Computed values

CaFe2O4-type strontium indium oxide by M05 -> theoretical Eg^dir 4.513 eV [observed: band gap = 3.8 eV (orthorhombic, powder, UV-vis diffuse reflectance)]
Fr2Se3 (francium selenide) [Cmc21] by rMS-RPBEl -> electron effective mass m* 0.68 m0
Ba2SrMn2O8 (barium strontium manganese oxide) [R-3m], (0001) in-plane biaxial strain of +1.5% by HSE12 -> magnetic moment 0.31 Bohr magnetons per atom
FeNi5 [P-6m2] by r2SCAN meta-GGA -> ΔEf 0.01 eV atom⁻¹
Ta2N [P63/mmc], on the lattice of Mo2N by r2SCAN-L -> DOS within ~0.2 eV of EF 0.441 states/eV per atom
K2Na2ThS4 [C2/m] by DFT (PBEsol) -> ΔEf -1.48 eV atom⁻¹
SnSi3 [Cm], +3% biaxial strain in the (001) plane by DFT (PBEsol) (remark: without LO-TO splitting) -> ω_max(Γ) 457 cm-1
Ni-Au compound NiAu3 [P4/mmm], (001) in-plane biaxial strain of -4.5% by mBEEF -> DOS within ~0.2 eV of EF 0.667 states/eV per atom, mean magnitude of the group velocity on the Fermi surface 4.767 10⁵ m/s
Sr-Mg-Al compound Sr2MgAl [R3m], in the unit cell of Sr2MgZn by r2SCAN meta-GGA -> resistivity–mean free path product in the basal plane 20.00 10⁻¹⁶ Ω m², product of resistivity and electron mean free path along the c direction 17.16 10⁻¹⁶ Ω m²
HfNb2Al [P4/mmm] by PET-OMAD-S (machine-learned potential) -> ΔEf -0.08 eV atom⁻¹
La2RhSe (lanthanum rhodium selenide) [P4/mmm] by mBEEF -> DOS within ~0.2 eV of EF 0.720 states/eV per atom, mean magnitude of the group velocity on the Fermi surface 4.280 10⁵ m/s
CuBr3 (copper bromide) [R-3m], in the unit cell of AgBr3 by PET-OMAD-S (machine-learned potential) -> lowest optical phonon frequency at Γ (imaginary shown as negative) -64.91 cm-1